According to r2SCAN, InCuSn8 (space group C222) has an atomic volume of 26.1 A^3/atom.
At the r2SCAN level, orthorhombic BaAu<sub>2</sub>GeS<sub>2</sub>Se<sub>2</sub> (space group P2<sub>1</sub>2<sub>1</sub>2, #18) shows a CBM effective mass of 0.32 m0.
At the r2SCAN+D3(BJ) level, monoclinic C<sub>30</sub>H<sub>18</sub> (space group P2<sub>1</sub>/c, #14) shows an atomic volume of 9.1 A^3/atom. In the lab, C30H18 (P21/c) shows a volume of 9.30 Å³/atom (100 K, diffraction).
According to rMS-RPBEl, AuPd2AgSn2 (space group P3m1) has an atomic volume of 17.8 A^3/atom.
According to r2SCAN, 2H-CuCrO<sub>2</sub> (-0.75% equibiaxial strain in (0001)) has a largest local spin magnetic moment μ<sub>spin</sub> of 2.738 Bohr magnetons. Measurements on unstrained CuCrO2 (R-3m) find an ordered moment of 2.8 μB (single crystal, for Cr, 5 K, neutron diffraction).
At the HSE06+D3 level, triclinic C<sub>8</sub>H<sub>10</sub>N<sub>14</sub>O<sub>4</sub> (space group P-1, #2) (-1% equibiaxial strain in (001)) shows a computed VBM–CBM gap of 3.14 eV.
At the r2SCAN level, tetragonal MgCoNi<sub>2</sub>B (space group P4/mmm, #123) shows an elastic stiffness c44 of 74.21 GPa, a Voigt-Reuss-Hill Poisson ratio ν<sub>VRH</sub> of 0.281, a polycrystalline longitudinal sound velocity of 6.767 km s⁻¹, a polycrystalline transverse sound velocity of 3.732 km s⁻¹ and a θ<sub>D</sub> from elastic constants of 556.2 K.
At the LDA level, orthorhombic SnSi<sub>4</sub>C (space group Imm2, #44) (-1.2% equibiaxial strain in (001)) shows an atomic volume of 17.5 A^3/atom.
According to MVS, CuFe5Se8 (space group F-43m) has a density of states within about 0.4 eV of the Fermi energy of 0.886 states/eV per atom and a spin polarisation of the electronic states near the Fermi level of -23.81 %.
According to r2SCAN, Ba2PdTe (space group R-3m) has a θ<sub>D</sub> from elastic constants of 167.7 K.
At the PBEsol+SOC level, cubic WSi (space group P2<sub>1</sub>3, #198) shows a density of states within about 0.2 eV of the Fermi energy of 0.592 states/eV per atom.
At the optPBE-vdW level, tetragonal S (space group I4/mmm, #139) shows a density of states within about 0.2 eV of the Fermi energy of 0.359 states/eV per atom and an average electron speed at the Fermi level of 8.116 10⁵ m/s.
At the r2SCANh level, tetragonal CuYS<sub>2</sub> (space group P-4m2, #115) shows an absorption edge at α = 10 μm⁻¹ of 3.180 eV, a 589 nm reflectivity of 20.98 %, a 589 nm refractive index of 2.691, an imaginary part of the refractive index at 589 nm of 0.000, a 193 nm refractive index of 2.362 and an imaginary part of the refractive index at 193 nm of 1.451.
According to HSE06+D3, monoclinic MgSn<sub>2</sub>O<sub>3</sub> (space group C2/m, #12) has a computed direct gap E<sub>g</sub>,dir of 2.824 eV and a directionally averaged hole effective mass (harmonic mean) of 1.182 m0.
At the r2SCAN level, trigonal MgHg<sub>3</sub>Se<sub>3</sub>Te (space group P3m1, #156) (-3% equibiaxial strain in (11-20)) shows an atomic volume of 29.5 A^3/atom.
At the EAM (force field) level, cubic Pd<sub>7</sub>Cu (space group Fm-3m, #225) shows an atomic volume of 14.4 A^3/atom.
At the HSE06 level, tetragonal AgPtAu<sub>6</sub> (space group I4/mmm, #139) shows a computed VBM–CBM gap of 0.00 eV.
According to SevenNet-l3i5 (machine-learned potential), orthorhombic Ba<sub>3</sub>CaS<sub>4</sub> (space group Pmma, #51) has a largest normal-mode wavenumber at the simulation cell's Brillouin-zone center of 235.7 cm-1 and a total energy with respect to the P4/mmm-ordered phase of -4.227 meV atom⁻¹.
According to PBEsol, PbCd4Se5 (space group I-4) has a min. optical phonon freq. at Γ (imag. as negative) of 37.73 cm-1, an orientationally averaged electronic relative permittivity ε<sub>r</sub>,∞ of 7.605 and a static refractive index n(0) averaged over directions of 2.758.
According to LDA, tetragonal CoPt<sub>3</sub> (space group I4/mmm, #139) (remark: without LO-TO splitting) has a highest phonon wavenumber at q = 0 (without LO–TO splitting) of 210 cm-1.
According to r2SCAN, Ge2Cd2STe3 (space group P4/mmm) has an atomic volume of 25.8 A^3/atom.
According to rev-vdW-DF2, InGaCl6 (space group C2) has a directionally averaged hole effective mass (harmonic mean) of 2.043 m0, a shear modulus (VRH average) of 9.85 GPa, a Hill Young's modulus E<sub>H</sub> of 25.16 GPa and a Voigt-Reuss-Hill Poisson ratio ν<sub>VRH</sub> of 0.277.
According to PET-OMAD-S (machine-learned potential), beta-NbPt<sub>3</sub> (at 5 gigapascals) has an atomic volume of 15.1 A^3/atom. In experiments on NbPt3 (P21/m) at ambient pressure, the volume is 15.35 Å³/atom (diffraction).
According to LDA, triclinic PPbF<sub>7</sub> (space group P-1, #2) (remark: doubtful) has a directionally averaged hole effective mass (harmonic mean) of 3.152 m0.
At the HSE06 level, hexagonal Mg<sub>2</sub>CoSn (space group P6<sub>3</sub>/mmc, #194) (+1% equibiaxial strain in (0001)) shows a computed VBM–CBM gap of 0.00 eV.
At the r2SCAN level, trigonal Pb<sub>2</sub>Sn<sub>4</sub>Se<sub>5</sub>Te (space group P3m1, #156) shows an E<sub>form</sub> of -0.47 eV/atom.
According to LDA, tetragonal SnZnO<sub>2</sub> (space group P4mm, #99) has an atomic volume of 15.9 A^3/atom.
According to r2SCAN, tetragonal NbCo<sub>4</sub>Mo<sub>5</sub> (space group P4/mmm, #123) (at the lattice parameters of NbW<sub>4</sub>Mo<sub>5</sub>) has a mean nearest-neighbour distance of 2.738 Å and a mean bond length between the Co site and its 8 nearest neighbours of 2.729 Å.
At the PBEsol level, cubic Cs₂SiF₆ (space group No. 225) (with the lattice vectors of Cs₂RuF₆) shows a computed VBM–CBM gap of 7.01 eV.
At the HSE06 level, orthorhombic MgAg<sub>2</sub>TeSe<sub>4</sub> (space group Imma, #74) shows a computed VBM–CBM gap of 0.00 eV.
According to r2SCAN, Hf2MoCo6Al3 (space group P4/mmm) has a density of states within about 0.4 eV of the Fermi energy of 0.333 states/eV per atom, a spin polarisation of the electronic states near the Fermi level of 58.16 % and a largest local spin magnetic moment μ<sub>spin</sub> of 1.400 Bohr magnetons.
At the OFR2 level, Ti3Sn (space group Cmcm) shows a density of states within about 0.2 eV of the Fermi energy of 0.958 states/eV per atom.